Simulation summary

| formula | space group | case | theory | result | measured |
|---|---|---|---|---|---|
| γ-VH2 | Fm-3m | -0.5% biaxial strain in the (001) plane | DFT (PBE) | volume 6.2 Å³ per atom | unstrained VH2 (Fm-3m): volume 6.49 Å³/atom (diffraction) |
| wurtzite indium antimonide | - | - | DFT (PBEsol) | elastic constant C44 16.26 GPa; Poisson's ratio (Hill average) 0.298; Vickers hardness (empirical estimate) 2.996 GPa; longitudinal speed of sound in a polycrystal 3.489 km/s; transverse speed of sound in a polycrystal 1.871 km/s; elastic Debye temperature 190.8 K | InSb (F-43m): Poisson's ratio 0.298 (isotropic average of measured elastic constants), Knoop hardness 220 kgf/mm² (25 g load, orientation-dependent), longitudinal speed of sound 3.4 km/s, transverse speed of sound 1.91 km/s (293 K), Debye temperature 200 K (calorimetric, limit at 0 K) |